DFT results

MgZnHg4Te6 (space group Cm) was studied in PET-OMat-S+D3(BJ) (machine-learned potential), where its bulk modulus equals 40 GPa.
Within LAK, V3Nb3Ge2Si (space group P-62m) (spin-unpolarized) (remark: doubtful: it includes the strain energy of another functional's geometry) is found to have an energy difference E − EFM (reference initialized as FM) of 276.5 meV per V atom.
Within r2SCAN meta-GGA, Rb3TaTe4 (space group I-43m) is found to have a direction-averaged hole mass mh (harmonic mean) of 0.873 m_e.
Within HSE06 hybrid DFT, Ba2CoNaN (space group P4/mmm) is found to have a formation enthalpy of 0.06 eV/atom.
Within DFT-LDA, CoPdSi2 (space group Pmc21) (cell parameters taken from PtPdSi2) is found to have a theoretical bandgap of 0.00 eV.
Within r2SCAN meta-GGA, MnBeSe2 (space group P-4m2) (spins parallel) is found to have a magnetic moment per atom of 1.25 Bohr magnetons per atom.
Within HSE06 hybrid DFT, ZrSnS4 (space group P-4m2) is found to have an atomic volume of 23.7 A^3/atom.
RbBaCl3 (space group R-3) was studied in DFT-LDA (remark: doubtful: it includes the strain energy of another functional's geometry), where its formation enthalpy equals -2.42 eV/atom.
TaPt2Al5 (space group I4/mmm) was studied in AM05, where its theoretical bandgap equals 0.00 eV.
Within HSE06 hybrid DFT, B2 LaIn is found to have a theoretical bandgap of 0.00 eV.
Within r2SCAN meta-GGA, Cu2HgPbS3Se (space group Cm) is found to have a unit-cell edge length a of 8.036 Å, a lattice constant b of 8.075 Å, a c lattice constant of 6.946 Å, a density of 6.406 g cm⁻³ and an average nearest-neighbor distance of 2.382 Å.
SnPbCd2Br4I4 (space group P-1) (+0.75% (100) biaxial strain) was studied in B3LYP, where its theoretical Eg (direct) equals 3.587 eV.
Within DFT (PBEsol), NpPt2 (space group Fd-3m) is found to have a bulk modulus of 200 GPa.
Hg2ZnSeTe2 (space group P3m1) (under an applied pressure of 2 GPa) was studied in TASK, where its median photon energy hν for optical transitions equals 3.844 eV.
SrTlO6I (space group P312) was studied in MACE-MPA-0 (machine-learned potential), where its lowest optical phonon frequency at Γ (imaginary shown as negative) equals 58.91 1/cm.
C18H8N4S2 (space group C2/m) was studied in r2SCAN+D3(BJ), where its average electron effective mass equals 1.73 m_e.
Within DFT-LDA, Sn2TiS6 (space group P-31m) is found to have a bulk modulus of 44 GPa.
Within DFT (PBEsol), Eu2CuAu3Ge4 (space group C222) is found to have a unit-cell edge length a of 6.102 Å, a lattice constant b of 10.37 Å, a c lattice constant of 6.106 Å, a density of 10.73 g cm⁻³ and an average nearest-neighbor distance of 2.646 Å.
Within HSEsol, Pt4Pd4Ga (space group I4/mmm) (cell parameters taken from Pt4Ni4Ga) is found to have a N(E) within ~0.2 eV of EF of 0.646 states/eV per atom.
β-HgS (space group F-43m) (+3.6% uniaxial strain along [110]) was studied in AM05, where its energy difference ΔE with respect to the unstrained lattice equals 4.577 meV/atom and its stress along the uniaxial loading direction (positive for tension) equals 1.593 GPa.
Within r2SCAN meta-GGA, BaLa2O4 (space group Cmcm) is found to have a formation enthalpy of -3.46 eV/atom.
Cr4FeIr4 (space group Imm2) was studied in mBEEF (remark: doubtful: it includes the strain energy of another functional's geometry), where its formation enthalpy equals 0.13 eV/atom.
B2 RhMn was studied in DFT (PBEsol) (remark: not the ground state; doubtful: the cell's symmetry or starting geometry may have kept it from a lower structure), where its atomic volume equals 13.3 A^3/atom. Measurements on RhMn (Pm-3m) find a volume of 14.10 Å³/atom (diffraction).
Within optPBE-vdW, Y2Ru2O7 (space group Fd-3m) is found to have a N(E) within ~0.4 eV of EF of 0.657 states/eV per atom, a spin polarization around the Fermi energy of -31.67 % and a max. atomic spin moment ms of 1.050 Bohr magnetons. When it is measured, the ordered moment is 1.36 μB (cubic pyrochlore, for Ru, neutron powder diffraction).
CoNi2 (space group Cmcm) was studied in PBEsol+SOC, where its magnetic moment per atom equals 0.98 Bohr magnetons per atom.
Mn2FePtNi8 (space group Cm) (+0.8% (100) biaxial strain) was studied in r2SCAN meta-GGA, where its magnetic moment per atom equals 1.37 Bohr magnetons per atom.
Within rVV10, NbSn4S6Se4 (space group P3m1) (+1.2% shear strain between [11-20] and [1-100]) is found to have a N(E) within ~0.4 eV of EF of 0.230 states/eV per atom, an energy difference ΔE with respect to the unstrained lattice of 0.437 meV/atom and a shear stress component of 0.481 GPa.
Sr2Cu3O5 (space group Cmmm) was studied in r2SCAN meta-GGA, where its formation enthalpy equals -1.71 eV/atom.
CsHgGaF6 (space group P312) was studied in HSE06 hybrid DFT, where its theoretical bandgap equals 5.18 eV.
WTe2 (space group P63/mmc) was studied in r2SCAN+rVV10, where its atomic volume equals 26.4 A^3/atom.
Within r2SCAN+SOC, CaBeSbH (space group P3m1) is found to have an average electron effective mass of 0.47 m_e.
Hf2Pt3Cu3 (space group Pmmm) was studied in MACE-MPA-0 (machine-learned potential), where its G_VRH equals 60.26 GPa, its isotropic Young's modulus in the Voigt–Reuss–Hill (VRH) scheme equals 162.8 GPa, its ν_VRH equals 0.351, its polycrystalline P-wave velocity equals 4.140 km/s, its shear sound speed (polycrystalline) equals 1.983 km/s and its elastic Debye temperature θD equals 267.1 K.